{"compound": "ordered Ga0.5Al1.5O3", "space_group": "Cm", "system": "fluorine dopant on an oxygen site (site 1 of 6), 1/18 substitution", "method": "SevenNet-l3i5 (machine-learned potential)", "substitution energy [eV]": 1.2}
{"compound": "Sc2Te3 (scandium(III) telluride)", "space_group": "R-3m", "system": "isolated sheet, 2-layer stack", "method": "MACE-MPA-0+D3(BJ) (machine-learned potential)", "cleavage energy [J/m2]": 0.4}
{"compound": "gold iron selenide AuFeSe2", "space_group": "R3m", "system": "(11-20) surface, t_film = 4.1 Å", "method": "SevenNet-0 (machine-learned potential)", "surface energy [J/m2]": 0.1}
{"compound": "Ni3Al4 intermetallic", "space_group": "C2/m", "method": "EAM (force field)", "bulk modulus [GPa]": 135}
{"compound": "zinc-blende ZnS", "space_group": "F-43m", "system": "(110) surface, 3.8 Å film", "method": "DFT-PBE", "remark": "doubtful: it includes the strain energy of another functional's geometry", "surface energy [J/m2]": 0.3}
{"compound": "SnGeS2", "space_group": "Cm", "system": "(010) surface, 3.9 Å film", "method": "DFT-r2SCAN", "calculated band gap [eV]": 1.4}
{"compound": "Ni2GaBi intermetallic", "space_group": "Pmc21", "method": "DFT-PBEsol", "calculated band gap [eV]": 0.0}
{"compound": "zirconium molybdenum nitride ZrMoN2", "space_group": "P-6m2", "system": "oxygen dopant on a nitrogen site, 1/18 substitution", "method": "r²SCAN+D3(BJ)", "density of states within about 0.4 eV of the Fermi level [states/eV per atom]": 0.466}
{"compound": "Rb2PdTe2", "space_group": "Immm", "method": "PET-OMat-S (machine-learned potential)", "energy of formation [eV/atom]": -0.8}
{"compound": "AlV intermetallic", "space_group": "P-6m2", "method": "PET-OMAD-S (machine-learned potential)", "volume [Å³/atom]": 14}
{"compound": "titanium vanadium oxide TiVO4", "space_group": "Pmn21", "system": "(010) surface, t_film = 11.1 Å", "method": "MACE-MPA-0+D3(BJ) (machine-learned potential)", "surface energy [J/m2]": 0.9}
{"compound": "ordered HgS0.5Te0.5", "space_group": "P-4m2", "system": "neutral missing mercury atom, 32-atom supercell at -0.5% equibiaxial strain parallel to (001), pure elements as reservoirs", "method": "SevenNet-0 (machine-learned potential)", "defect formation energy [eV]": 0.6}
{"compound": "NbMoCN", "space_group": "P3m1", "system": "antimony dopant on a niobium site, 1/9 substitution", "method": "DFT-PBE", "lattice constant a [Å]": 2.940, "lattice constant c [Å]": 5.836, "mean distance from the doped site to its 6 nearest neighbours [Å]": 2.444, "change in volume per atom [%]": 1.490}
{"compound": "Sb2GaAl2As5", "space_group": "Cm", "method": "PBE+D3", "volume [Å³/atom]": 26}
{"compound": "ZnF2", "system": "(001) film, about 8 Å thick, with Cd for the outermost Zn", "method": "DFT-PBEsol", "electron affinity [eV]": 3.7}
{"compound": "ordered HfTa0.5Nb0.5C2", "space_group": "C2/m", "system": "(010) surface, t_film = 6.4 Å", "method": "DFT-PBE", "density of states within about 0.2 eV of the Fermi level [states/eV per atom]": 0.416}
{"compound": "InAl2BSb4", "space_group": "R3m", "system": "(11-20) surface, t_film = 10.5 Å", "method": "DFT-PBE", "electron affinity [eV]": 4.1}
{"compound": "ordered Mg0.2Cd0.4Zn0.4Te0.1S0.9", "space_group": "R3m", "system": "pair in the far arrangement", "method": "r²SCAN+SOC", "remark": "doubtful: it includes the strain energy of another functional's geometry", "interaction energy of the pair (negative for attraction) [eV]": -0.487}
{"compound": "Zr2Au intermetallic", "space_group": "I4/mmm", "system": "(100) surface, t_film = 5.0 Å", "method": "r²SCAN+rVV10", "work function [eV]": 3.7}
{"compound": "ordered Hf0.5Zr0.25Ti0.25N", "space_group": "R3m", "method": "DFT-PBEsol", "density of states within about 0.4 eV of the Fermi level [states/eV per atom]": 0.324}
{"compound": "bcc iron", "space_group": "Im-3m", "system": "(110) surface, t_film = 7.9 Å", "method": "DFT-r2SCAN", "density of states within about 0.2 eV of the Fermi level [states/eV per atom]": 0.876, "spin polarisation near the Fermi level [%]": -69.72, "largest spin moment on one atom [μB]": 2.812}
{"compound": "HfZrAu4", "space_group": "C2/m", "method": "DFT-PBEsol", "shortest distance between two atoms [Å]": 2.864}
{"compound": "B2 MgSc", "system": "lithium dopant on a magnesium site, 1/16 substitution", "method": "PET-MAD-S 1.6 (machine-learned potential)", "substitution energy [eV]": 0.5}
{"compound": "MgV2O6 (magnesium metavanadate)", "space_group": "C2/m", "system": "(110) surface, t_film = 6.4 Å", "method": "DFT-r2SCAN", "ionization energy [eV]": 7.9}
{"compound": "Al12P9Sb2As", "space_group": "Cm", "method": "DFT-r2SCAN", "lattice constant a [Å]": 6.860, "lattice constant b [Å]": 11.88, "lattice constant c [Å]": 13.17}
{"compound": "ordered Sn0.5Ge0.5Sb", "space_group": "R3m", "method": "DFT-PBE", "volume [Å³/atom]": 34}
{"compound": "rock-salt ZrN", "space_group": "Fm-3m", "system": "(001) surface, 4.6 Å film", "method": "DFT-PBE", "density of states within about 0.2 eV of the Fermi level [states/eV per atom]": 0.479}
{"compound": "α-Mg3Bi2", "space_group": "P-3m1", "method": "WC", "calculated band gap [eV]": 0.0, "experimental value": "Mg3Bi2 (amorphous): optical gap = 0.42 eV (film, annealed at 200 K, 40.4 at.% Bi, optical absorption)"}
{"compound": "GaTe (gallium telluride)", "space_group": "R3m", "system": "isolated sheet, 4-layer stack", "method": "DFT (LDA)", "remark": "doubtful: it includes the strain energy of another functional's geometry", "cleavage energy [J/m2]": 0.2}
{"compound": "ilmenite-type MgGeO3", "space_group": "R-3", "system": "(11-20) surface, 9.9 Å film", "method": "PBE0@PBE", "calculated smallest direct gap [eV]": 5.132, "experimental value": "bulk MgGeO3 (Pbca): optical gap = 5.68 eV (polycrystal, 295 K, diffuse reflectance)"}
{"compound": "ZrSnSe4", "system": "sheet", "method": "DFT (LDA)", "lattice constant a [Å]": 3.710, "lattice constant b [Å]": 6.590, "mean distance to the nearest neighbour [Å]": 2.663, "height between the outermost atoms [Å]": 3.170, "mean distance from Sn to its 6 nearest neighbours [Å]": 2.698}
{"compound": "chromium zinc telluride CrZn2Te3", "space_group": "Imm2", "system": "(010) surface, t_film = 6.6 Å", "method": "DFT-PBE", "density of states within about 0.2 eV of the Fermi level [states/eV per atom]": 0.650, "spin polarisation near the Fermi level [%]": 100, "largest spin moment on one atom [μB]": 3.580}